At the GGA-PBEsol level, a two-dimensional crystal of GeBi<sub>2</sub>Te<sub>4</sub> (ε<sub>biax</sub> = +2% in plane) shows a calculated electronic band gap of 0.20 eV.
According to mBJ, BiVSe4 (Cmcm) has a calculated direct band gap of 0.694 eV.
At the GGA-PBEsol level, tetragonal Al<sub>2</sub>CdTe<sub>4</sub> (I-4) (at 4 gigapascals) shows a lattice parameter along the a axis of 5.899 Å, a lattice parameter c of 11.50 Å, a density of 5.617 g/cm^3, an average nearest-neighbor distance of 2.611 Å and a ⟨d⟩ from the Te site to its 3 NNs of 2.645 Å. Experimentally, Al2CdTe4 (defect chalcopyrite (uncertain), I-4) at ambient pressure has a = 6.011, c = 12.21 Å (298 K). Experimentally, Al2CdTe4 (defect chalcopyrite, I-4) at ambient pressure has a density of 5.1 g/cm³ (structure assignment uncertain).
At the MS2 level, ZrPt7Si5Ge3 (Pm) shows a density of states within about 0.4 eV of the Fermi energy of 0.309 states/eV per atom.
According to CHGNet 0.3.0 (machine-learned potential), cubic PtMnSb (F-43m) has an elastic modulus C<sub>11</sub> of 85.88 GPa, an elastic modulus C<sub>12</sub> of 82.67 GPa and an elastic modulus C<sub>44</sub> of -5.93 GPa.
According to GGA-PBE, CoRh2O4 (Fd-3m) has a largest atomic spin magnetic moment of 2.253 μ_B. Experiment gives CoRh2O4 (Fd-3m) an ordered moment of 3.11 μB (for Co, at 4 K, by neutron diffraction, on a powder).
At the GGA-PBE level, hexagonal GaInO<sub>3</sub> (P6<sub>3</sub>/mmc) shows an E<sub>f</sub> of -1.71 eV/atom.
According to GGA-PBEsol, trigonal SnSi<sub>5</sub> (P3m1) has an E<sub>f</sub> of 0.10 eV/atom.
According to GGA-PBEsol, B1 zinc telluride has a density of states within about 0.2 eV of the Fermi energy of 0.493 states/eV per atom and an average v<sub>F</sub> of 6.815 10⁵ m/s.
At the DFT-LDA level, Cu3Ti-type SnCu<sub>3</sub> ((001)-plane biaxial strain: -1.5%) shows a density of states within about 0.2 eV of the Fermi energy of 0.255 states/eV per atom, an elastic strain energy of 3.352 meV atom⁻¹ and an average of the two in-plane principal stresses (tension taken as positive) of -2.526 GPa.
According to GGA-PBE, a two-dimensional crystal of PbSnSe<sub>2</sub> has a calculated direct band gap of 1.064 eV.
At the GLLB-SC level, trigonal Cd<sub>2</sub>MgTe<sub>3</sub> (P3m1) (-1.2% uniaxial strain parallel to [11-20]) shows a calculated electronic band gap of 1.93 eV.
At the GGA-PBEsol level, titanium aluminum carbide 312 MAX phase (remark: doubtful: the average over energy may be far from the value at the Fermi level itself, and can even change the other way) shows a density of states within about 0.4 eV of the Fermi energy of 0.325 states/eV per atom.
At the GGA-PBE level, monoclinic Mg<sub>2</sub>C<sub>2</sub>O<sub>3</sub>S<sub>3</sub> (C2) shows a v<sub>t</sub> (polycrystal) of 2.139 km/s and an elastic Debye temperature θ<sub>D</sub> of 271.7 K.
At the SevenNet-l3i5+D3(BJ) (machine-learned potential) level, GdScF6 (P-3m1) shows an elastic modulus C<sub>44</sub> of 26.94 GPa.
According to GGA-PBEsol, h-ScN (P63/mmc) (remark: without LO-TO splitting) has a top zone-centre optical mode of 502 cm⁻¹. Experiment gives ScN (Fm-3m) a highest zone-centre phonon of 340.7 cm⁻¹ (film, spectroscopic ellipsometry).
According to revTPSS, Hf1 Nb1 O4 (P4̄m2) (at 6 GPa) has a calculated electronic band gap of 0.00 eV.
According to PBE+D3(BJ), Zr2WMoS8 (P3m1) has a cell volume per atom of 19.3 Å³/atom.
At the GGA-PBEsol level, orthorhombic Ni<sub>5</sub>Pd<sub>4</sub>Fe<sub>2</sub>Mn (Pmm2) ((100)-plane biaxial strain: -1.2%) shows a largest Mn–ligand distance in the first coordination shell of 2.758 Å and a perpendicular strain ε<sub>⊥</sub> along the (100) normal of 1.377 %.
At the r²SCAN level, tetragonal WO3 (P4/ncc) shows a density of 7.084 g/cm^3, an average nearest-neighbor distance of 1.830 Å, a lattice parameter along the a axis of 5.243 Å, a lattice parameter c of 7.907 Å and a shortest W nearest-neighbor distance of 1.757 Å. Measurements on it find a = 5.288, c = 7.863 Å (diffraction). Measurements on WO3 (P21/c) find a density of 7.16 g/cm³ (crystalline, approximate).
At the WC level, orthorhombic ScNa₂Te₂F (Cmmm) shows an E<sub>f</sub> of -1.57 eV/atom.
According to r²SCAN, Hf2ZrSiO8 (P2) has a cell volume per atom of 12.5 Å³/atom.
At the DFT-LDA level, orthorhombic ZnHgO<sub>2</sub> (Cmmm) shows a cell volume per atom of 14.6 Å³/atom.
According to PET-OMat-S (machine-learned potential), trigonal NbTiCrN<sub>3</sub> (P-3m1) (P-3m1 atomic arrangement with 0% mixed pairs) has a cell volume per atom of 9.8 Å³/atom.